First-principles data

[DFT-r2SCAN] BiS2Ti (space group P-6m2, #187): atomic volume = 21.9 Å³/atom
[DFT-HSE06] BiFTe (space group P63mc, #186), biaxially strained by -1% in the (0001) plane (remark: without LO-TO splitting): ω_max(Γ) = 224 cm-1
[DFT-HSE06] Cd3Mg3Se2Te4 (space group P3m1, #156): calculated band gap = 1.74 eV
[EAM (force field)] MoSi2-type Zr2Pd (space group I4/mmm), +3% shear strain between [110] and [001] (remark: without LO-TO splitting): ω_max(Γ) = 185 cm-1
[WC] AsIn2N (space group P4/mmm, #123), P = 4 GPa: mean density of states in a window of roughly ±0.2 eV centred on EF = 0.433 states/eV per atom, mean Fermi speed = 5.506 10⁵ m/s
[rVV10] Al2BrITe2 (space group Cm, #8): hole effective mass (harmonic mean over directions) = 0.495 m₀, Voigt–Reuss–Hill shear modulus = 8.31 GPa, VRH Young's modulus = 21.35 GPa, Poisson's ratio (Voigt–Reuss–Hill average) = 0.285
[HISS] L12 HfIr3, shear strain of +2.25% between the [001] and [110] directions (remark: without LO-TO splitting): ω_max(Γ) = 193 cm-1
[WC] PtCuSb2 (space group P-3m1): heat of formation = -0.17 eV per atom
[rVV10] Br6PdSe2 (space group P-1, #2), P = 4 GPa (remark: without LO-TO splitting): ω_max(Γ) = 263 cm-1
[DFT-r2SCAN] AuHf2Ni (space group P4mm, #99), with the lattice vectors of Ti2NiAu: phonon-limited basal-plane resistivity at 300 K = 12.97 μΩ-cm, phonon contribution to the c-axis resistivity at 300 K = 14.00 μΩ-cm, electron-phonon coupling constant λ = 0.251, electron mean free path (EMFP) at 300 K = 9.738 nm
[DFT-PBEsol] CoMo2Ti3 (space group P4/mmm, #123): polycrystalline shear wave velocity = 2.264 km/s, Debye temperature from elastic constants = 313.5 K
[DFT-HSE06] CuSn (space group P21/m): atomic volume = 18.6 Å³/atom; vs observed: CuSn (P63/mmc): volume = 19.33 Å³/atom (diffraction)
[r2SCAN+rVV10+SOC] Cs2F4Sr (space group I4/mmm, #139), biaxially strained by -1% in the (001) plane: E(ε) − E(0) = 1.239 meV atom⁻¹, average in-plane stress (tensile positive) = -0.866 GPa
[DFT-HSE06] InP (space group I4/m), at 2 GPa: calculated band gap = 0.00 eV; vs observed: InP (phase not stated): band gap = 1.35 eV (direct, unstrained)
[DFT-PBEsol] Al4HfZr (space group F-43m, #216): atomic volume = 17.1 Å³/atom
[DFT-PBEsol] InMg3Pd3 (space group R-3m, #166): electrical resistivity at 300 K = 12.5 μΩ-cm
[AM05] AlC2N2Nb3 (space group P3m1, #156): mean density of states in a window of roughly ±0.2 eV centred on EF = 0.516 states/eV per atom
[SCAN+rVV10] Cd2S3Zn (space group P63mc, #186) (remark: doubtful: it includes the strain energy of another functional's geometry): heat of formation = -0.81 eV per atom
[DFT-HSE06] beta-MoGe2 (space group I4/mmm), +0.8% uniaxial strain along [001]: lowest zone-centre optic mode frequency (negative when imaginary) = 190.6 cm-1
[DFT-r2SCAN] Ag2GeS3 (space group Cc), +1% biaxial strain in the (010) plane, other dimensions held: lowest zone-centre optic mode frequency (negative when imaginary) = 22.37 cm-1
[DFT-PBEsol] CdGeK2S4 (space group I-4, #82): lowest zone-centre optic mode frequency (negative when imaginary) = 58.12 cm-1, ε∞ (isotropic average) = 4.672, polarization-averaged long-wavelength refractive index = 2.162, linear birefringence (e-ray index minus o-ray index) = -0.101
[DFT-PBEsol] Zn2RhCu (space group P4mm) (remark: without LO-TO splitting): ω_max(Γ) = 226 cm-1
[DFT-r2SCAN] Mn4TiZr (space group F-43m, #216) (remark: doubtful): atomic volume = 14.0 Å³/atom
[DFT-HSE06] NiAl3 (space group P-1): atomic volume = 14.0 Å³/atom